{"formula": "HfPbO4", "sg": "Pmmm", "xc": "DFT (r2SCAN)", "lowest q = 0 optical phonon frequency ν_opt (minus sign if imaginary) [cm⁻¹]": 47.35, "mean phonon thermal conductivity κ_ph at a temperature of 300 K [W/(m K)]": 14.09, "mean phonon thermal conductivity κ_ph at 300 K, excluding phonon-isotope scattering [W/(m K)]": 14.13}
{"formula": "TiV₂Mn₃", "sg": "P4/mmm", "xc": "optB88-vdW", "remark": "doubtful: it includes the strain energy of another functional's geometry", "heat of formation [eV atom⁻¹]": -0.3}
{"formula": "CsN3", "sg": "P4/mmm", "xc": "TPSS", "computed bandgap [eV]": 4.2}
{"formula": "Al₄NAs₃", "sg": "Amm2", "xc": "HSEsol", "remark": "doubtful: the average over energy may be far from the value at the Fermi level itself, and can even change the other way", "density of states within about 0.2 eV of the Fermi energy [states/eV per atom]": 0.039}
{"formula": "CsBeSb", "sg": "P6̄m2", "xc": "hybrid DFT (HSE06)", "computed E_g^dir [eV]": 1.410, "direction-averaged hole mass m_h (harmonic mean) [m₀]": 0.300}
{"formula": "ZrTaN", "sg": "P4/nmm", "xc": "DFT (r2SCAN)", "phonon-induced electrical resistivity parallel to the basal plane at 300 K [μΩ-cm]": 19.16, "c-axis resistivity due to electron-phonon scattering at 300 K [μΩ-cm]": 29.05, "EPC constant λ": 0.549, "electronic mean free path at T = 300 K [nm]": 6.255}
{"formula": "Ti₂AlSb₃", "sg": "P4̄m2", "xc": "LDA (VWN)", "computed bandgap [eV]": 0.0}
{"formula": "Al3P2As", "sg": "P3m1", "case": "+2.25% biaxial strain in the (0001) plane, other dimensions held", "xc": "DFT (LDA)", "computed E_g^dir [eV]": 2.091}
{"formula": "NaLaIn₂Cl₆", "sg": "R3", "xc": "GW (G0W0 from r2SCAN)", "computed E_g^dir [eV]": 6.710}
{"formula": "PbSn₂Te₃", "sg": "P3̄m1", "xc": "DFT (PBEsol)", "C44 [GPa]": 49.36, "polycrystalline Poisson's ratio ν (Hill average)": 0.233, "longitudinal sound speed in the polycrystalline material [km s⁻¹]": 3.472, "polycrystalline transverse sound velocity [km s⁻¹]": 2.048, "Debye characteristic temperature from elastic data [K]": 213.1}
{"formula": "HfZr₃Ru₄Sb₄", "sg": "P4̄3m", "xc": "DFT (LDA)", "volume [A^3/atom]": 20}
{"formula": "RhZr", "sg": "Pm-3m", "xc": "MS2", "density of states within about 0.2 eV of the Fermi energy [states/eV per atom]": 0.951, "Fermi velocity averaged over the Fermi surface [10⁵ m/s]": 5.513}
{"formula": "LiCuSe", "sg": "F-43m", "xc": "PET-OMat-S (machine-learned potential)", "volume [A^3/atom]": 17}
{"formula": "Cu₄TiSe₄", "sg": "I4̄2m", "xc": "DFT (PBEsol)", "heat of formation [eV atom⁻¹]": -0.5}
{"formula": "MgCdZn2Te4", "sg": "P-42m", "xc": "DFT (PBEsol)", "heat of formation [eV atom⁻¹]": -0.5}
{"formula": "HfSc₂Mn₃Ge₃", "sg": "Amm2", "xc": "optB88-vdW", "remark": "doubtful: it includes the strain energy of another functional's geometry", "heat of formation [eV atom⁻¹]": -0.5}
{"formula": "La₂Au", "sg": "R3̄m", "xc": "revTPSS", "computed bandgap [eV]": 0.0}
{"formula": "Cd₃Al₂Se₆", "sg": "R3", "xc": "DFT (r2SCAN)", "volume [A^3/atom]": 28}
{"formula": "CrCo₂Ga", "sg": "I4/mmm", "xc": "hybrid DFT (HSE06)", "remark": "doubtful", "volume [A^3/atom]": 14, "experiment": "CrCo2Ga (Fm-3m): volume = 12.23 Å³/atom (diffraction)"}
{"formula": "Ru₂PtNi", "sg": "Pmmm", "xc": "DFT (PBEsol)", "K_0 [GPa]": 299}
{"formula": "Sn₂Zn₂SeTe₃", "sg": "R3m", "xc": "r2SCAN+rVV10", "heat of formation [eV atom⁻¹]": -0.3}
{"formula": "BaAlAuGa2", "sg": "Imm2", "xc": "hybrid DFT (HSE06)", "volume [A^3/atom]": 23}
{"formula": "HfAlB4", "sg": "P6/mmm", "case": "1 + 1 superlattice", "xc": "optB86b-vdW", "density of states within about 0.4 eV of the Fermi energy [states/eV per atom]": 0.187, "polarization-averaged intraband plasma energy [eV]": 5.482, "in-plane Drude plasma frequency [eV]": 5.468, "c-axis unscreened plasma energy [eV]": 5.509, "direction-averaged resistivity scaling figure of merit (ρ_0λ) [10⁻¹⁶ Ω m²]": 12.61, "ab-plane ρ × λ [10⁻¹⁶ Ω m²]": 12.11}
{"formula": "CuPF₆", "sg": "Fm3̄m", "xc": "optB88-vdW", "remark": "doubtful", "direction-averaged hole mass m_h (harmonic mean) [m₀]": 6.022}
{"formula": "VNO", "sg": "P2₁/c", "xc": "DFT (r2SCAN)", "remark": "doubtful: two programs disagree under PBEsol", "heat of formation [eV atom⁻¹]": -1.5}
{"formula": "LiSnSb", "sg": "P3m1", "xc": "DFT (r2SCAN)", "density of states within about 0.2 eV of the Fermi energy [states/eV per atom]": 0.135}
{"formula": "GaS", "sg": "Pnnm", "case": "+2% uniaxial strain along [100], other dimensions held", "xc": "hybrid DFT (HSE06)", "computed E_g^dir [eV]": 2.795, "experiment": "unstrained GaS (phase not stated): smallest direct gap = 3.05 eV (single crystal, 77 K)"}
{"formula": "V2IrC", "sg": "R3m", "xc": "r2SCAN+SOC", "volume [A^3/atom]": 11}
{"formula": "ordered BaS₀.₅Se₀.₅", "sg": "R3̄m", "case": "-2.4% uniaxial strain along [0001]", "xc": "hybrid DFT (HSE06)", "volume [A^3/atom]": 34}
{"formula": "CoGe₂", "sg": "Cmce", "case": "+1.5% biaxial strain in the (001) plane", "xc": "hybrid DFT (HSE06)", "density of states within about 0.4 eV of the Fermi energy [states/eV per atom]": 0.271, "E(ε) − E(0) [meV per atom]": 5.525, "average in-plane stress (tensile positive) [GPa]": 4.064}
{"formula": "Ti₆Mn₃TlIn₂", "sg": "Cmmm", "xc": "rSCAN", "remark": "doubtful: it includes the strain energy of another functional's geometry", "enthalpy of mixing ΔH_mix from the P4/mmm end members Ti₂MnIn and Ti₂MnTl [meV per atom]": 1.597}
{"formula": "NiSi₂", "sg": "I4/mcm", "case": "on the lattice of NiAl2", "xc": "r2SCAN+rVV10", "density of states within about 0.2 eV of the Fermi energy [states/eV per atom]": 0.372}